Computed values

Task: estimate the hybrid DFT (HSE06) result for Ag16Sn7WSe16S8 (space group Pm).
Answer: calculated energy gap 0.52 eV

Task: estimate the GW (G₀W₀@r2SCAN) result for TlSmTe2 (space group R-3m) (start: r²SCAN) (remark: 4f levels left out).
Answer: calculated energy gap 1.44 eV

Task: estimate the r2SCANh result for HoCrO3 (space group Pnma) (remark: 4f levels left out).
Answer: calculated energy gap 3.91 eV
Experimentally, it has a band gap of 3.29 eV (powder, UV-Vis diffuse reflectance).

Task: estimate the DD-r2SCANH with spin-orbit coupling result for stannite Cu2ZnSiTe4 (space group I-42m).
Answer: calculated energy gap 0.86 eV
Experimentally, Cu2ZnSiTe4 (I-42m) has a band gap of 1.47 eV (tetragonal).

Q: What does r2SCANh give for LiTlZnS2 (space group I-4m2)?
A: The calculated energy gap is 2.69 eV.

Task: estimate the hybrid DFT (HSE06) result for SmBi3O6 (space group Ia-3) (remark: 4f levels left out).
Answer: calculated energy gap 3.63 eV

Task: estimate the hybrid DFT (HSE06) result for Na2Ni2B12O21 (space group C2/c).
Answer: calculated energy gap 5.47 eV

Q: What does hybrid DFT (HSE06) give for Ag8Cu8Zn8Sn7ReSe32 (space group I-4)?
A: The calculated energy gap is 0.37 eV.

Q: What does hybrid DFT (HSE06) give for Cu3HgTe2 (space group C2/m)?
A: The calculated energy gap is 0.00 eV.

Q: What does HSE06+D3 give for NaGeSiN3 (space group Cm)?
A: The calculated energy gap is 4.84 eV.

Q: What does hybrid DFT (HSE06) give for Li2MnN2 (space group Ibam)?
A: The calculated energy gap is 1.94 eV.

Q: What does hybrid DFT (HSE06) give for Ca2BiCrO6 (space group P21/c)?
A: The calculated energy gap is 2.32 eV.

Task: estimate the DFT (r2SCAN) result for GaAlAsP (space group R3m).
Answer: calculated energy gap 1.69 eV

Q: What does r2SCANh give for LuAl3C3 (space group P63/mmc)?
A: The calculated energy gap is 0.77 eV.

Task: estimate the hybrid DFT (HSE06) result for orthorhombic Bi2Se3 (space group Pnma).
Answer: calculated energy gap 1.54 eV
As measured, Bi2Se3 (tetradymite, R-3m) has a band gap of 0.27 eV (298 K).

Q: What does hybrid DFT (HSE06) give for Na2In2GeSe6 (space group Cc)?
A: The calculated energy gap is 2.44 eV.
Experimentally, it has a band gap of 2.47 eV (powder, UV-vis-NIR diffuse reflectance).